Simulation summary

AgIn3Sb2Te2 (P-4m2)
functional: hybrid DFT (HSE06)
calculated energy band gap: 0.45 eV

In2Po2O7 (Fd-3m)
functional: r2SCANh
calculated energy band gap: 2.89 eV

sodium niobate (NaNbO3) (P-31c)
functional: r2SCANh
calculated energy band gap: 5.07 eV
expt.: NaNbO3 (orthorhombic perovskite, Pbcm): band gap = 3.45 eV

Mg4CrS5 (Cc)
functional: hybrid DFT (HSE06)
calculated energy band gap: 1.90 eV

GaSiAsSe (P-6m2)
functional: hybrid DFT (HSE06)
calculated energy band gap: 1.06 eV

Ag4MoO4 (I-4)
functional: an optimally tuned hybrid with spin-orbit coupling
calculated energy band gap: 0.62 eV

half-Heusler ScNiSb
functional: hybrid DFT (HSE06)
calculated energy band gap: 0.39 eV
expt.: band gap = 0.38 eV (Arrhenius fit of resistivity)

CuIn4Se6 (P1)
functional: DFT (r2SCAN)
calculated energy band gap: 0.95 eV

BeW3O7 (P63)
functional: r2SCANh
calculated energy band gap: 1.48 eV

SrPb4SeS4 (I4/m)
functional: G0W0 with spin-orbit coupling
calculated energy band gap: 1.37 eV

NaSbTeSe (R3m)
functional: hybrid DFT (HSE06)
calculated energy band gap: 1.32 eV

Th3As4 (I-43d)
functional: hybrid DFT (HSE06)
calculated energy band gap: 0.61 eV
expt.: band gap = 0.43 eV (experimental value quoted from the Gmelin handbook)

ordered Ba0.5Sr0.5O (R-3m)
functional: hybrid DFT (HSE06)
calculated energy band gap: 4.00 eV

Bi2Se3 (Fddd)
functional: hybrid DFT (HSE06)
calculated energy band gap: 1.02 eV
expt.: Bi2Se3 (tetradymite, R-3m): band gap = 0.27 eV (298 K)

Na2SnS3 (C2/m)
functional: hybrid DFT (HSE06)
calculated energy band gap: 2.54 eV

Al7BN8 (P3m1)
functional: hybrid DFT (HSE06)
calculated energy band gap: 5.18 eV

AlWO4 (Immm)
functional: hybrid DFT (HSE06)
calculated energy band gap: 2.29 eV

Ca3AgHgN3 (I4mm)
functional: hybrid DFT (HSE06)
calculated energy band gap: 0.00 eV

LiVCl6 (R-3)
functional: hybrid DFT (HSE06)
calculated energy band gap: 1.63 eV

Li2Ti3Pt2AuIn3 (I-4m2)
functional: HSEsol
calculated energy band gap: 1.10 eV

Na4F (R-3m)
functional: DFT (r2SCAN)
calculated energy band gap: 0.00 eV

CuZnVO4 (R3)
functional: r2SCAN+U
calculated energy band gap: 1.51 eV

Mg5ZnSb4 (I212121)
functional: DFT (r2SCAN)
calculated energy band gap: 1.02 eV

Pb2Se11 (P21212)
functional: hybrid DFT (HSE06)
calculated energy band gap: 1.76 eV

scheelite-type RbOsO4
functional: hybrid DFT (HSE06)
calculated energy band gap: 1.80 eV

KZnCrO4F (Pna21)
functional: DFT (r2SCAN)
calculated energy band gap: 2.51 eV

CdZnHf2N4 (R3m)
functional: hybrid DFT (HSE06)
calculated energy band gap: 1.12 eV

HgCd3Sb3As2P3 (P21)
functional: hybrid DFT (HSE06)
calculated energy band gap: 1.15 eV

mu-W6Fe7
functional: DFT (r2SCAN)
calculated energy band gap: 0.00 eV

MgSb2Te2Se2 (R-3m)
functional: hybrid DFT (HSE06)
calculated energy band gap: 0.66 eV

Be2PN3 (Cmc21)
functional: GW (G0W0 from r2SCAN)
calculated energy band gap: 7.19 eV

CsBaGaSnTe4 (P21/c)
functional: hybrid DFT (HSE06)
calculated energy band gap: 2.24 eV